DFT results

Crystal & Space group & System & Functional & Remark & Result & measured \\
\hline
cubic PbF$_{2}$ & Fm-3m & on the r2SCAN structure & AFQMC & in a supercell of 6 atoms, carried to the infinite crystal by the RPA & V/N 17.0 Å3/atom & volume 18.02 Å³/atom (diffraction) \\
sulvanite (Cu$_{3}$VS$_{4}$) & - & - & PBE+D3 & the highest of several & zone-center LO phonon frequency 447 1/cm & - \\
cubic GdB$_{6}$ & Pm-3m & - & vdW-DF-cx & in its own antiferromagnetic order & magnetic moment 0.00 Bohr magnetons per atom & - \\
hexagonal Pd2Ge & P-62m & - & RPBE & - & V/N 15.8 Å3/atom & - \\
β-Ga2O3 & C2/m & - & LAK & - & calculated E$_{gap}$ 3.02 eV & band gap 4.9 eV (bulk) \\
orthorhombic PdSe$_{2}$ & - & - & SCAN & - & calculated E$_{g}$ (direct) 0.97 eV & - \\
Hf2Au & I4/mmm & - & r²SCAN+D4 & - & heat of formation -0.45 eV atom⁻¹ & - \\
orthorhombic BaMnF$_{4}$ & Cmc2$_{1}$ & - & optB88-vdW & - & C33 63.0 GPa; C44 18.6 GPa; C66 22.8 GPa & - \\
green phase BaHo$_{2}$CuO$_{5}$ & - & - & revPBE & of the electrons alone, at long wavelengths & refractive index (RI) 2.50; optical birefringence 0.493 & - \\
gamma-CuI & F-43m & - & r²SCAN+D3 & - & low-frequency dielectric constant 6.9 & static permittivity 6.5 (experimental value quoted from Hanson et al.) \\
Nd2Te3 & Pnma & - & LDA & - & heat of formation -1.48 eV atom⁻¹ & Nd2Te3 (phase not stated): formation enthalpy -190 kcal/mol (298 K) \\
spinel FeV$_{2}$O$_{4}$ & - & - & rVV10 & - & C33 222 GPa; C44 51.0 GPa; C66 51.0 GPa & - \\
cubic Cu$_{3}$CdTi$_{4}$O$_{12}$ & Im-3 & - & r²SCAN+D4 & - & V/N 10.0 Å3/atom & volume 10.09 Å³/atom (diffraction) \\
brucite Mg(OH)2 & P-3m1 & - & BLYP & - & electronic contribution to the dielectric constant 2.47 & electronic permittivity 2.5 (brucite, single crystal, along c, square of measured refractive index) \\
γ-CuBr & F-43m & - & r²SCAN-L & - & V/N 22.8 Å3/atom & volume 23.03 Å³/atom (diffraction) \\
cubic CsSnCl$_{3}$ & - & - & AM05 & - & unit cell dimension a 5.572 Å & a = 5.589 Å (powder XRD) \\
monoclinic KInS$_{2}$ & C2/c & - & PBE & - & heat of formation -0.96 eV atom⁻¹ & - \\
Li2In2SiS6 & Cc & - & RPBE & - & unit cell dimension a 12.466 Å; unit-cell parameter b 7.320 Å; lattice constant c 12.460 Å; angle β between lattice vectors a and c 109.67 degrees & a = 12.074, b = 7.022, c = 12.08 Å (single crystal, 296 K, single-crystal diffraction, on the paper's own axes) \\
B2 ScAl & Pm-3m & - & PBE & - & V/N 19.3 Å3/atom & - \\
trigonal Cs$_{2}$HfF$_{6}$ & P-3m1 & - & r²SCANh & - & V/N 19.5 Å3/atom & volume 19.65 Å³/atom (diffraction) \\
CaO & - & - & PBEsol & - & heat of formation -3.06 eV atom⁻¹ & formation enthalpy -635.1 kJ/mol (cubic, 298 K) \\
orthorhombic BaSm$_{2}$ZnO$_{5}$ & Pnma & - & PBEsol & - & heat of formation -2.88 eV atom⁻¹ & - \\
monoclinic TlAsS$_{2}$ & P2$_{1}$/c & - & B3LYP & it relaxed far from the starting structure & calculated E$_{gap}$ 2.99 eV & band gap 1.8 eV (lorandite) \\
CuAu-type NbIr & - & - & PBE0 & - & unit cell dimension a 2.847 Å; lattice constant c 3.860 Å & a = 2.85, c = 3.861 Å (diffraction) \\
FeB-type LaSi & Pnma & - & RPBE & - & V/N 26.3 Å3/atom & volume 25.16 Å³/atom (diffraction) \\
haydeeite (Cu$_{3}$Mg(OH)$_{6}$Cl$_{2}$) & - & - & PBEsol & - & heat of formation -1.10 eV atom⁻¹ & - \\
tetragonal Ni$_{3}$P & I-4 & - & LAK & - & heat of formation -0.34 eV atom⁻¹ & formation enthalpy -50.2 kcal/mol (298 K) \\
tetragonal TmPO$_{4}$ & I4$_{1}$/amd & - & r²SCAN+rVV10 & - & unit cell dimension a 6.775 Å; lattice constant c 5.940 Å & a = 6.822, c = 5.98 Å (zircon, powder XRD) \\
kyawthuite (BiSbO$_{4}$) & - & - & RPBE & - & electronic contribution to the dielectric constant 5.51 & - \\
claudetite (As2O3) & P21/c & on the r2SCAN+rVV10 structure & CAM-B3LYP & - & calculated E$_{g}$ (direct) 8.32 eV & band gap 4.0 eV (monoclinic) \\
B2 TiCo & Pm-3m & - & r²SCAN & - & magnetic moment 0.45 Bohr magnetons per atom & - \\
Heusler Ni$_{2}$ZrSn & - & - & PBE & - & V/N 15.7 Å3/atom & volume 15.45 Å³/atom (diffraction) \\